Calculated properties

rev-vdW-DF2 run on Sn2ZnSe3 (I4/mmm) finished: volume per atom = 25 A^3/atom
PET-MAD-S 1.6 (machine-learned potential) run on NbTaVC3 (P3m1, trigonal) finished: volume per atom = 10 A^3/atom
PET-OMat-S (machine-learned potential) run on Mo3ZrCr4N8 (Cm, monoclinic), -2.4% axial strain in the [010] direction finished: volume per atom = 9 A^3/atom
optB86b-vdW run on ZnCu2Li (P4/mmm, tetragonal) finished: volume per atom = 12 A^3/atom
PET-MAD-S 1.6 (machine-learned potential) run on Al3Cu3N2F6 (P-4m2, tetragonal), at 4 GPa finished: volume per atom = 10 A^3/atom
DFT-PBE run on manganese dioxide (MnO2) (P42nm, tetragonal), at 12 GPa finished: volume per atom = 9 A^3/atom; vs measured: MnO2 (P42/mnm) at ambient pressure: volume 9.25 Å³/atom (diffraction)
GFN1-xTB (tight binding) run on Ge3Sn (P-3m1, trigonal) finished: volume per atom = 26 A^3/atom
DFT-PBEsol run on IrRhO4 (Pmn21, orthorhombic), +1.5% axial strain in the [100] direction finished: volume per atom = 10 A^3/atom
PET-OMAD-S (machine-learned potential) run on In5P2AsN2 (Cm, monoclinic) finished: volume per atom = 21 A^3/atom
Stillinger-Weber (force field) run on CdZnS2 (P-4m2), -1.5% biaxial strain in the (001) plane finished: volume per atom = 22 A^3/atom
WC run on AlAgCoTi (P4mm, tetragonal), (001) biaxial strain, ε = -2.4% finished: volume per atom = 14 A^3/atom
DFT-PBE run on lead telluride (PbTe) (Fm-3m, cubic) finished: volume per atom = 35 A^3/atom; vs measured: volume 33.73 Å³/atom (diffraction)
DFT (LDA) run on cubic zirconia (Fm-3m, cubic) finished: volume per atom = 11 A^3/atom; vs measured: volume 10.99 Å³/atom (diffraction)
DFT (r2SCAN) run on ZnHgSe2 (P3m1, trigonal), (0001) biaxial strain, ε = -0.5% finished: volume per atom = 26 A^3/atom
PET-OMAD-S+D3(BJ) (machine-learned potential) run on Mo2Se3Te (P3m1, trigonal) finished: volume per atom = 20 A^3/atom
DFT-PBEsol run on Hg3Cd2Se2Te3 (Imm2, orthorhombic), (001) biaxial strain, ε = +1.5% finished: volume per atom = 32 A^3/atom
DFT (LDA) run on CdSiNSb (P3m1, trigonal), at 0.5 GPa finished: volume per atom = 20 A^3/atom
DFT-PBE run on ZnCdNI (R3m, rhombohedral) finished: volume per atom = 20 A^3/atom
DFT (r2SCAN) run on TiZrN2 (P4/mmm, tetragonal), at 1.5 GPa finished: volume per atom = 11 A^3/atom
PET-OMat-S (machine-learned potential) run on Ti3ZrSi8 (C222, orthorhombic), -2% axial strain in the [100] direction finished: volume per atom = 15 A^3/atom
GFN1-xTB (tight binding) run on Ni2Co3Si10 (C2/m, monoclinic), (001) biaxial strain, ε = -2.4% finished: volume per atom = 14 A^3/atom
DFT-PBEsol run on ZnMg3F8 (C2/m, monoclinic) finished: volume per atom = 11 A^3/atom
PET-OMAD-S (machine-learned potential) run on Ta2CN (Pmmm, orthorhombic), P4/mmm-ordered finished: volume per atom = 11 A^3/atom
SevenNet-0 (machine-learned potential) run on Pb2Cs2Br3I3 (Pmmm, orthorhombic) finished: volume per atom = 48 A^3/atom
DFT-PBE run on Si2CN4 (Aea2, orthorhombic), (001) biaxial strain, ε = +1% finished: volume per atom = 14 A^3/atom
DFT (LDA) run on tantalum monosulfide (TaS) (P-6m2, hexagonal) finished: volume per atom = 15 A^3/atom
DFT-PBE run on CuMnSb (I-4m2) finished: volume per atom = 19 A^3/atom
DFT (LDA) run on tin telluride (SnTe) (Pnma, orthorhombic) finished: volume per atom = 30 A^3/atom; vs measured: SnTe (Fm-3m): volume 31.11 Å³/atom (diffraction)
PET-OMAD-S (machine-learned potential) run on Sn2Ag3Ni3 (P4mm, tetragonal), at 10 GPa finished: volume per atom = 14 A^3/atom
DFT-PBE run on ScCu2GaO4 (P-3m1) finished: volume per atom = 12 A^3/atom
PET-OMAD-S (machine-learned potential) run on YNaAsBr (R3m, rhombohedral), at 4 GPa finished: volume per atom = 24 A^3/atom
PET-MAD-S 1.6 (machine-learned potential) run on CuPtAsS2 (Cmc21, orthorhombic), +2.4% axial strain in the [010] direction finished: volume per atom = 18 A^3/atom; vs measured: unstrained CuPtAsS2 (Cmc21): volume 17.45 Å³/atom (diffraction)